First-principles data

| crystal | space group | method | remark | bulk/shear modulus ratio | longitudinal sound velocity v_L [km/s] | transverse elastic wave velocity v_t [km/s] | Debye sound velocity v_D [km/s] | Debye temperature (Θ_D) [K] | minimum lattice thermal conductivity [W/m-K] | observed |
|---|---|---|---|---|---|---|---|---|---|---|
| KNiPO4 (potassium nickel phosphate) | Pna21 | r²SCAN+U | - | 2.03 | 5.47 | 2.99 | 3.33 | 411 | 1.1 | - |
| Ca2HfZrP4 | P2/m | r2SCAN | metallic, and in good metals electrons carry most of the heat | 1.43 | 6.00 | 3.61 | 3.99 | 430 | 0.96 | - |
| La3Ir2PtSn3 | P-62m | r2SCAN | metallic, and in good metals electrons carry most of the heat | 2.29 | 4.01 | 2.11 | 2.35 | 245 | 0.56 | - |
| Mg2Pd3Au4 | C2/m | r2SCAN | metallic, and in good metals electrons carry most of the heat | 3.42 | 3.84 | 1.76 | 1.98 | 233 | 0.64 | - |
| KCu2VSe4 | Ama2 | r2SCAN | - | 2.28 | 2.91 | 1.53 | 1.71 | 175 | 0.39 | - |
| Ba2CaMg9 | R-3m | r2SCAN | metallic, and in good metals electrons carry most of the heat | 2.24 | 4.17 | 2.21 | 2.47 | 236 | 0.49 | - |
| Sr3Fe2IrO9 | P-3m1 | r²SCAN+U | - | 1.98 | 6.40 | 3.52 | 3.92 | 506 | 1.4 | - |
| LaYAsTe | R3m | r²SCAN+rVV10 | metallic, and in good metals electrons carry most of the heat | 1.71 | 4.49 | 2.58 | 2.86 | 277 | 0.57 | - |
| C2H6ClCuN7 | P21/c | r²SCAN+rVV10 | - | 2.26 | 3.51 | 1.85 | 2.07 | 283 | 0.85 | - |
| CaSc2Zn6 | P6/mmm | r2SCAN | metallic, and in good metals electrons carry most of the heat | 1.57 | 4.97 | 2.91 | 3.23 | 366 | 0.87 | - |
| CsBC3BrF9 | P213 | r2SCAN | - | 2.14 | 2.13 | 1.14 | 1.28 | 151 | 0.39 | - |
| FePt3Sb8 | P2/m | r2SCAN | metallic, and in good metals electrons carry most of the heat | 1.89 | 4.24 | 2.36 | 2.63 | 275 | 0.61 | - |
| 1T-tantalum(IV) selenide | - | r²SCAN+rVV10 | metallic, and in good metals electrons carry most of the heat | 1.43 | 3.16 | 1.90 | 2.10 | 223 | 0.49 | Debye temperature = 206 K (calorimetric, PPMS specific heat) |
| Ca6RhPt | Amm2 | r²SCAN+rVV10 | metallic, and in good metals electrons carry most of the heat | 1.80 | 3.72 | 2.10 | 2.34 | 225 | 0.46 | - |
| Ca2Pt | P-62m | r2SCAN | metallic, and in good metals electrons carry most of the heat | 2.45 | 3.65 | 1.88 | 2.10 | 212 | 0.47 | - |
| LaYAg2Sb4 | P4mm | r²SCAN+rVV10 | metallic, and in good metals electrons carry most of the heat | 1.99 | 3.95 | 2.17 | 2.41 | 245 | 0.53 | - |
| Ni8In2As | P4/mmm | r2SCAN | metallic, and in good metals electrons carry most of the heat | 2.73 | 5.30 | 2.63 | 2.95 | 376 | 1.1 | - |
| half-Heusler ZrNiGe | - | r2SCAN | - | 1.70 | 6.03 | 3.46 | 3.85 | 448 | 1.1 | - |
| Au2RuF8 | P-1 | r²SCAN+rVV10 | - | 2.52 | 2.55 | 1.30 | 1.45 | 178 | 0.49 | - |
| C10H10CdCl4N2 | C2/c | r²SCAN+rVV10 | - | 3.10 | 4.16 | 1.98 | 2.22 | 294 | 0.89 | - |
| LaTiPt2Zn | I-4m2 | r2SCAN | metallic, and in good metals electrons carry most of the heat | 5.65 | 3.77 | 1.43 | 1.62 | 178 | 0.50 | - |
| MoTe2O7 | P21/c | r2SCAN | - | 1.26 | 3.41 | 2.12 | 2.34 | 282 | 0.70 | - |
| K4CoMo4O15 | P-1 | r²SCAN+U | - | 2.11 | 4.32 | 2.33 | 2.60 | 309 | 0.80 | - |
| MoRu | Cmmm | r2SCAN | metallic, and in good metals electrons carry most of the heat | 2.59 | 6.31 | 3.18 | 3.57 | 435 | 1.2 | - |
| Sc5Bi4 | I4/m | r²SCAN+rVV10 | metallic, and in good metals electrons carry most of the heat | 2.28 | 3.18 | 1.67 | 1.87 | 180 | 0.38 | - |
| AgAu14Al | P4/mmm | r2SCAN | metallic, and in good metals electrons carry most of the heat | 9.14 | 3.16 | 0.98 | 1.11 | 128 | 0.42 | - |
| ScPt2Ga | Cmcm | r2SCAN | metallic, and in good metals electrons carry most of the heat | 3.09 | 4.25 | 2.02 | 2.27 | 266 | 0.71 | - |
| La4P3S | Cmmm | r²SCAN+rVV10 | metallic, and in good metals electrons carry most of the heat | 1.67 | 5.28 | 3.05 | 3.38 | 335 | 0.70 | - |
| ZrCo2RuB | P4/mmm | r2SCAN | metallic, and in good metals electrons carry most of the heat | 1.83 | 6.43 | 3.62 | 4.02 | 518 | 1.4 | - |
| colquiriite-type lithium strontium hexafluoroaluminate | - | r2SCAN | - | 2.07 | 5.62 | 3.05 | 3.40 | 435 | 1.2 | - |
| Y4PdPt2 | R-3m | r2SCAN | metallic, and in good metals electrons carry most of the heat | 3.10 | 3.91 | 1.86 | 2.09 | 217 | 0.51 | - |
| V4WMo5 | P4/mmm | r2SCAN | metallic, and in good metals electrons carry most of the heat | 3.08 | 6.02 | 2.86 | 3.22 | 392 | 1.1 | - |